First-principles data

Task: estimate the DFT-PBEsol result for ordered Ga<sub>0.25</sub>Al<sub>0.75</sub>As (R3m, no. 160) (at the lattice parameters of InAl<sub>3</sub>As<sub>4</sub>).
Answer: nearest-neighbor distance averaged over all atoms 2.503 Å and mean distance between the gallium site and the 4 closest atoms 2.504 Å

Task: estimate the DFT-PBE result for C15 LuAl<sub>2</sub>.
Answer: atomic volume 19.4 Å³ per atom

When V3Au (Pm-3m) is measured, the volume is 15.57 Å³/atom (diffraction).
Q: What does DFT (LDA) give for A15 V3Au (Pm-3n)?
A: The atomic volume is 13.6 Å³ per atom.

Q: What does PET-OMat-S (machine-learned potential) give for Cd<sub>2</sub>ZnSeTe<sub>2</sub> (I-4m2, no. 119)?
A: The G<sub>Hill</sub> is 15.63 GPa, the Young's modulus E in the Hill approximation is 41.43 GPa, the c<sub>11</sub> is 64.81 GPa, the c<sub>12</sub> is 19.81 GPa, the c<sub>13</sub> is 33.26 GPa and the c<sub>33</sub> is 52.60 GPa.

Q: What does PET-OMAD-S (machine-learned potential) give for Be<sub>2</sub>ZnCu<sub>3</sub> (P-3m1, no. 164)?
A: The atomic volume is 10.5 Å³ per atom.

Q: What does PET-OMAD-S (machine-learned potential) give for HfMoC (P3m1, no. 156)?
A: The formation energy per atom is -0.49 eV atom⁻¹.

Task: estimate the DFT-PBEsol result for palladium ((001)-plane biaxial strain: -3%, cell clamped out of plane).
Answer: nearest-neighbor distance averaged over all atoms 2.659 Å, minimum first-shell coordination distance d<sub>min</sub> of Pd 2.659 Å and largest Pd–ligand distance in the first coordination shell 2.700 Å

Task: estimate the DFT-PBEsol result for Mo<sub>2</sub>CoNi (Pmmm, no. 47).
Answer: softest optical mode frequency at q = 0 (negative if unstable) 125.6 cm-1, e-ph coupling constant 0.314 and electronic MFP λ<sub>e</sub> (T = 300 K) 8.599 nm

Experimentally, RuAl (Pm-3m) has a resistivity of 14.3 μΩ cm (polycrystal, 300 K, van der Pauw).
Task: estimate the DFT-PBEsol result for RuAl (P-6m2).
Answer: electrical resistivity at 300 K 6.1 micro-ohm cm

Q: What does PBE+D3(BJ) give for white tin (elemental tin)?
A: The near-Fermi-level density of states (DOS, window half-width ≈ 0.2 eV) is 0.473 states/eV per atom, the average electron speed at the Fermi level is 12.85 10⁵ m/s, the ħω_p (directional average) is 9.090 eV, the basal-plane Drude plasma energy ħω_p is 9.340 eV, the ħω_p,c is 8.568 eV and the (ρλ)_avg over directions is 8.236 10⁻¹⁶ Ω m².

Q: What does DFT-PBEsol give for TaNbSi (P3m1, no. 156)?
A: The formation energy per atom is -0.06 eV atom⁻¹.

Experimentally, Ta2C (P-3m1) at ambient pressure has a resistivity of 49 μΩ cm (293 K).
Task: estimate the DFT-PBEsol result for anti-CdI2-type ditantalum carbide (under an applied pressure of 9 GPa).
Answer: electrical resistivity at 300 K 13.3 micro-ohm cm

Task: estimate the PET-OMAD-S (machine-learned potential) result for ordered K<sub>0.75</sub>Na<sub>0.25</sub>H (Pm-3m, no. 221).
Answer: atomic volume 20.2 Å³ per atom

Task: estimate the DFT (LDA) result for columbium carbide (P6<sub>3</sub>/mmc, no. 194) (at the lattice parameters of NbN) (remark: doubtful).
Answer: average electron speed at the Fermi level 4.327 10⁵ m/s

Experiment gives unstrained SiC (3C, F-43m) a smallest direct gap of 6.0 eV (298 K).
Q: What does GW (G₀W₀@PBE) give for SiC (P3m1) (-1.5% biaxial strain in the (0001) plane)?
A: The calculated smallest direct gap is 2.928 eV.

Q: What does vdW-DF-C09 give for BaAg2S2 (P-3m1)?
A: The formation energy per atom is -1.11 eV atom⁻¹.

Task: estimate the GFN1-xTB (tight binding) result for hcp titanium (-0.8% isotropic strain within the (0001) plane).
Answer: softest optical mode frequency at q = 0 (negative if unstable) 150.6 cm-1

Task: estimate the DFT-PBEsol result for V<sub>2</sub>CN (P-6m2, no. 187).
Answer: electrical resistivity at 300 K 13.9 micro-ohm cm

Q: What does PET-OMAD-S (machine-learned potential) give for ordered Sr<sub>0.5</sub>Ca<sub>0.5</sub>F<sub>2</sub> (P4/mmm, no. 123)?
A: The G<sub>Hill</sub> is 38.43 GPa, the Young's modulus E in the Hill approximation is 99.05 GPa, the highest Γ-point phonon frequency of the simulation cell is 376.2 cm-1, the E<sub>mix</sub> (ref. CaF<sub>2</sub> and SrF<sub>2</sub>, both Fm-3m) is 13.73 meV/atom, the ν<sub>H</sub> is 0.289 and the polycrystalline longitudinal elastic wave velocity v<sub>l</sub> is 5.782 km s⁻¹.

Task: estimate the DFT-PBEsol result for Ca<sub>2</sub>SO (P4/mmm, no. 123).
Answer: volumetric mass density 2.877 g/cm^3, nearest-neighbor distance averaged over all atoms 2.643 Å, O–neighbour distance averaged over the 6 closest atoms 2.645 Å and S–neighbour distance averaged over the 6 closest atoms 2.645 Å

Task: estimate the PET-MAD-S 1.6 (machine-learned potential) result for gallium mononitride (-1.5% isotropic strain within the (0001) plane).
Answer: E<sub>strained</sub> − E<sub>unstrained</sub> 7.036 meV/atom and mean biaxial stress (tension positive) -6.754 GPa

Measurements on Pt (Fm-3m) find a longitudinal speed of sound of 4080 m/s (fcc, 293 K), a transverse speed of sound of 1730 m/s (293 K) and a Debye temperature of 225 K (average value).
Task: estimate the MACE-MPA-0 (machine-learned potential) result for Pt (Fm-3m).
Answer: polycrystalline longitudinal elastic wave velocity v<sub>l</sub> 3.913 km s⁻¹, polycrystalline transverse sound velocity 1.544 km s⁻¹ and Debye temperature derived from elastic moduli 207.9 K

Q: What does DFT (LDA) give for Al<sub>2</sub>BP<sub>3</sub> (I-4m2, no. 119) (under uniaxial strain of +1% in the [100] direction, other dimensions fixed)?
A: The harmonic average of the effective mass of holes over crystal directions is 0.333 m_e.

Task: estimate the MACE-MPA-0 (machine-learned potential) result for strontium disilicide (P6/mmm, no. 191).
Answer: c<sub>44</sub> 37.63 GPa and ν<sub>H</sub> 0.343